DFT results

| compound | symmetry | case | method | remark | result | experiment |
|---|---|---|---|---|---|---|
| Zr4Pd5In | P4/mmm | - | PBEsol | - | volume 18.0 Å³/atom | - |
| C11H20N2Se3 | P1 | - | optPBE-vdW | doubtful | hole mass (harmonic mean over directions) 5.300 m_e | - |
| sodium uranium sulfide Na2US3 | C2/m | - | PBEsol | - | formation energy -1.34 eV/atom | - |
| Fe-In-Sn-Pb compound Fe6In2SnPb3 | Imm2 | at p = 3 GPa | HSE06 | not the ground state | density of states within about 0.4 eV of the Fermi level 0.332 states/eV per atom; spin polarisation near the Fermi level -11.08 %; largest spin moment on one atom 2.952 μB | - |
| hafnium lead selenide Hf5PbSe8 | C2/m | biaxial ε_∥ = -2%, (100) plane | r²SCAN+rVV10 | - | density of states within about 0.4 eV of the Fermi level 0.385 states/eV per atom; energy relative to the unstrained cell 8.699 meV/atom; mean in-plane stress, positive in tension -3.149 GPa | - |
| La-Y-Zn-Ga compound LaY3Zn3Ga | R-3m | R-3m ordering, 25% unlike pairs | SevenNet-0 (machine-learned potential) | - | formation energy -0.43 eV/atom | - |
| potassium hypomanganate | I-42m | - | TPSS | - | largest spin moment on one atom 1.575 μB | - |
| hafnium scandium phosphide Hf3ScP2 | P-4m2 | - | GAM | - | density of states within about 0.2 eV of the Fermi level 0.569 states/eV per atom | - |
| lanthanum yttrium hafnium oxide LaY3Hf4O14 | R-3m | -1.5% biaxial strain parallel to (0001), zero out-of-plane strain | r2SCAN | - | mean electron effective mass 0.70 m_e | - |
| Ta-Zn compound Ta8Zn | I4/mmm | - | PET-OMAD-S (machine-learned potential) | - | elastic constant C44 66.62 GPa; Poisson's ratio (Hill average) 0.399 | - |
| Ta-Cu compound Ta7Cu6 | R-3m | biaxial ε_∥ = +1%, (0001) plane | r2SCAN | - | density of states within about 0.4 eV of the Fermi level 0.726 states/eV per atom; energy relative to the unstrained cell 3.111 meV/atom; mean in-plane stress, positive in tension 3.544 GPa | - |
| Ba3Ti2O7 | Imm2 | - | LDA | doubtful | hole mass (harmonic mean over directions) 5.662 m_e | - |
| L12-ordered Fe3Pt | - | ε_[110] = +1.5%, uniaxial | r2SCAN | - | density 11.60 g/cm³; mean distance to the nearest neighbour 2.602 Å; shortest distance from Pt to its first shell of neighbours 2.602 Å; longest distance from Pt to its first shell of neighbours 2.763 Å; mean transverse strain -1.062 % | - |
| Cu-Mg compound CuMg5 | P4/mmm | - | PBEsol | without LO-TO splitting | highest zone-center phonon frequency 264 cm-1 | - |
| Ta-V-Fe-Ir compound Ta2V4FeIr | Pm | +1% strain along [010], no Poisson relaxation | PBEsol | - | density of states within about 0.2 eV of the Fermi level 0.709 states/eV per atom; energy relative to the unstrained cell 2.032 meV/atom; uniaxial stress, positive in tension 4.485 GPa | - |
| lead cobalt tungstate | C2/m | - | PBEsol+DMFT | - | largest lasting moment of a d shell in the paramagnet 2.841 μB; largest instantaneous moment of a d shell 2.876 μB | - |
| YPo | Fm-3m | - | PBEsol | without LO-TO splitting | highest zone-center phonon frequency 153 cm-1 | - |
| Mn2CoGa | P4/mmm | - | PBEsol | - | net magnetic moment 1.85 μB/atom | Mn2CoGa (F-43m): saturation moment per atom 0.505 μB (polycrystal, SQUID magnetometry at 5 K in 5 T) |
| Ta-Co-W compound Ta4CoW5 | P4/mmm | with the lattice vectors of Ta4NbW5 | r2SCAN | - | net magnetic moment 0.21 μB/atom | - |
| potassium molybdenum osmium oxide KMoOsO6 | P312 | - | HSE06 | - | largest spin moment on one atom 2.166 μB | - |
| strontium manganese phosphide SrMnP | P4/nmm | at p = 3 GPa | r2SCAN | - | density of states within about 0.2 eV of the Fermi level 0.418 states/eV per atom; spin polarisation near the Fermi level -48.54 %; largest spin moment on one atom 2.096 μB | - |
| Ti-Zn compound Ti3Zn | I4/mmm | - | LDA (VWN) | - | density of states within about 0.2 eV of the Fermi level 0.987 states/eV per atom; mean Fermi velocity 2.094 10⁵ m/s | - |
| Sn-Pb compound Sn8Pb | I4/mmm | - | HSE06 | - | calculated band gap 0.00 eV | - |
| TiNi6Si | P4/mmm | - | PBEsol | - | volume 10.8 Å³/atom | - |